Simulation summary

[HSE06] molysite (FeCl3) (space group R-3): calculated E_gap = 3.05 eV
[PET-OMat-S (machine-learned potential)] tetragonal Ba2MnFeO6 (barium manganese iron oxide) (space group P4/mmm): lowest zone-centre optic mode frequency (negative when imaginary) = 103.6 cm^-1
[SevenNet-l3i5 (machine-learned potential)] BaMnCu2 (space group P4/mmm): G_Hill = 28.00 GPa, VRH Young's modulus = 69.44 GPa, C11 = 53.95 GPa, C12 = 32.02 GPa, C13 = 31.82 GPa, C33 = 125.5 GPa
[r2SCAN] monoclinic MgMo4Al intermetallic (space group C2/m): cell length a = 9.686 Å, lattice constant b = 3.257 Å, length of lattice vector c = 6.527 Å, calculated density = 7.456 g/cm^3, mean NN distance = 2.677 Å, β (conventional cell) = 109.7 °
[r2SCAN] monoclinic Ti3IrSi4 (titanium iridium silicide) (space group Pm), (001)-plane biaxial strain: +1.6%, cell clamped out of plane: D(E) averaged from about 0.2 eV below to about 0.2 eV above EF = 0.488 states/eV per atom, strain energy per atom = 8.471 meV atom⁻¹, mean in-plane normal stress in the tension-positive convention = 6.037 GPa
[PBE] monoclinic SrPSe3 (space group P21/c): average volume per atom = 27.8 Å³ per atom [experimental value: volume = 26.68 Å³/atom (diffraction)]
[PBE+U] rhombohedral AuNiF3 (gold nickel fluoride) (space group R-3): maximum local spin moment = 1.830 μB
[r2SCAN] SiGe (space group Ama2): maximum first-shell bond length around silicon = 2.420 Å
[LDA] tetragonal LiBiO2 (lithium bismuth oxide) (space group P4mm) (remark: doubtful): orientationally averaged effective hole mass (harmonic average) = 1.191 m₀
[PBE+D3(BJ)] rhombohedral InGa2AlO6 (indium gallium aluminum oxide) (space group R3): average electron effective mass = 0.26 m₀
[r2SCAN] zinc blende HgSe: average volume per atom = 29.7 Å³ per atom [experimental value: volume = 27.98 Å³/atom (diffraction)]
[rev-vdW-DF2] ReSTe (space group R3m): average volume per atom = 20.7 Å³ per atom [experimental value: ReSTe (F-43m): volume = 21.19 Å³/atom (diffraction)]
[PBE] In2BP2As (space group Imm2): vL (polycrystal) = 5.190 km/s, transverse elastic wave velocity in the polycrystal = 2.988 km/s, Debye temperature from elastic constants = 355.2 K
[MACE-MPA-0 (machine-learned potential)] monoclinic PtAuSn6Bi2 intermetallic (space group C2): heat of formation = -0.15 eV per atom
[PBE] FeWSn2 (space group P21), +2.4% biaxial strain in the (010) plane, other dimensions held: magnetization M = 0.55 μ_B/atom
[WC] orthorhombic RuTeSe (space group Pmn21): average volume per atom = 20.3 Å³ per atom
[r2SCAN] cuprite Cu2O (remark: without LO-TO splitting): highest-frequency Γ mode without LO–TO splitting = 646 cm^-1 [experimental value: highest zone-centre phonon = 79 meV (Γ4- (Γ15-) mode)]
[PET-OMat-S (machine-learned potential)] cubic CaPd2Cd intermetallic (space group Fm-3m): average volume per atom = 19.5 Å³ per atom
[r2SCAN] δ′-NbN (space group P63/mmc): average volume per atom = 10.8 Å³ per atom [experimental value: volume = 10.55 Å³/atom (diffraction)]
[PBEsol] orthorhombic Hf2W intermetallic (space group Cmmm): average volume per atom = 18.9 Å³ per atom
[PBE] Pt2In3Ga (space group P-4m2), -2% uniaxial strain along [100]: length of lattice vector c = 6.434 Å, calculated density = 10.43 g/cm^3, mean NN distance = 2.724 Å, minimum first-shell distance around Pt = 2.685 Å, maximum first-shell bond length around platinum = 2.812 Å, average Poisson strain = 0.754 %
[PBE] orthorhombic FePt2Mn intermetallic (space group Pmmm) (remark: not the ground state): calculated E_gap = 0.00 eV
[PBEsol] rhombohedral Al8C4S3O (space group R3m), (0001) plane strained biaxially by +0.5%: cell length a = 6.795 Å, length of lattice vector c = 17.98 Å, calculated density = 2.606 g/cm^3, mean NN distance = 1.997 Å, minimum first-shell distance around Al = 1.882 Å, maximum first-shell bond length around aluminum = 2.003 Å
[PET-OMat-S (machine-learned potential)] orthorhombic Ga2AlAs3 (gallium aluminum arsenide) (space group Imm2), (001) plane strained biaxially by +4.5%: lowest zone-centre optic mode frequency (negative when imaginary) = 78.92 cm^-1
[PBEsol] MnFeSSe, isolated sheet, uniaxial strain εyy = -1.2%, y in-plane and ⊥ shortest lattice vector (remark: doubtful): D(E) averaged from about 0.2 eV below to about 0.2 eV above EF = 0.534 states/eV per atom, spin polarisation near the Fermi level = -23.17 %, maximum local spin moment = 2.223 μB, strain energy per atom = 0.335 meV atom⁻¹, uniaxial stress (tension positive) = -0.320 N/m
[Tersoff (force field)] trigonal GeSi2 (space group P3m1), -1% axial strain in the [0001] direction (remark: without LO-TO splitting): highest-frequency Γ mode without LO–TO splitting = 516 cm^-1
[PBEsol] tetragonal MoWO6 (molybdenum tungsten oxide) (space group P4mm), (110) plane strained biaxially by -1.2% (remark: doubtful: the cells may differ in a second way, such as a distortion that only some of them made, so their differences needn't come from the stated change): orientationally averaged effective hole mass (harmonic average) = 2.113 m₀, strain energy per atom = 5.879 meV atom⁻¹
[PBEsol] GeSnC (space group P3m1): average volume per atom = 20.3 Å³ per atom
[PBE] Ru2PtNi (space group C2/m): calculated density = 13.93 g/cm^3, mean NN distance = 2.620 Å, cell length a = 8.909 Å, lattice constant b = 2.693 Å, length of lattice vector c = 4.605 Å, β (conventional cell) = 100.3 °
[PBEsol] lonsdaleite-type Sn: D(E) averaged from about 0.2 eV below to about 0.2 eV above EF = 0.053 states/eV per atom
[HSE06@PBE] WS2 (tungsten sulfide), isolated sheet: calculated E_gap = 2.54 eV
[LDA] monoclinic InGaAl4N6 (indium gallium aluminum nitride) (space group Cm): average volume per atom = 11.1 Å³ per atom